DFT results

- LaSe4Ta (space group Cmc21): PET-OMat-S (machine-learned potential) formation energy from the elements -1.11 eV atom⁻¹
- PtNi3 (space group Cmmm): PBE (remark: doubtful: it includes the strain energy of another functional's geometry) formation energy from the elements -0.02 eV atom⁻¹
- InGa2PSb2 (space group P3m1): PET-OMat-S (machine-learned potential) volume 29.0 Å³/atom
- willemite-II trisilicon tetranitride, +3% (001) biaxial strain: HSE06@PBE theoretical direct band gap 5.504 eV [expt.: unstrained Si3N4 (cubic spinel, Fd-3m): band gap = 4.8 eV (powder, soft X-ray absorption and emission spectroscopy)]
- C2In2Mn3Re3 (space group P-4m2), -3% (001) biaxial strain: MACE-MPA-0 (machine-learned potential) (remark: not the ground state) volume 13.0 Å³/atom
- SbScSeTe2, two-dimensional (2D) nanosheet, uniaxial strain εxx = -0.5%, x ∥ shortest lattice vector: PET-MAD-S 1.6+D3(BJ) (machine-learned potential) strain energy 0.124 meV/atom, 2D uniaxial stress σ (positive in tension) -0.308 N/m
- AgCuPt (space group P3m1): PET-OMat-S (machine-learned potential) minimum optical phonon frequency ω_min at the Γ point (imaginary modes negative) 65.22 cm⁻¹
- AuCu3Sn4 (space group P2/m): PW91 D(E) averaged from about 0.2 eV below to about 0.2 eV above EF 0.345 states/eV per atom
- PtSi (space group P63/mmc), at 12 GPa: LDA volume 14.7 Å³/atom [expt.: PtSi (Pnma) at ambient pressure: volume = 14.79 Å³/atom (diffraction)]
- smithsonite (zinc(II) carbonate) (space group R-3c): optB88-vdW orientationally averaged effective hole mass (harmonic average) 1.713 m_e
- Si (elemental silicon): PBE theoretical direct band gap 2.548 eV [expt.: smallest direct gap = 3.35 eV (diamond structure, at Gamma point)]
- AgIrRu2 (space group Pmm2), +0.5% (001) biaxial strain: PET-OMAD-S (machine-learned potential) volume 14.3 Å³/atom
- MnO3Zr (space group R-3): MS2 (remark: doubtful: it includes the strain energy of another functional's geometry) formation energy from the elements -2.79 eV atom⁻¹
- Cl6KLiPb2 (space group P4/mmm): HSE06@PBE theoretical direct band gap 2.232 eV
- B2 YZn (space group Pm-3m): PBEsol (remark: doubtful) average Fermi velocity 2.862 10⁵ m/s
- In2NP (space group P3m1): revTPSS theoretical electronic band gap 0.00 eV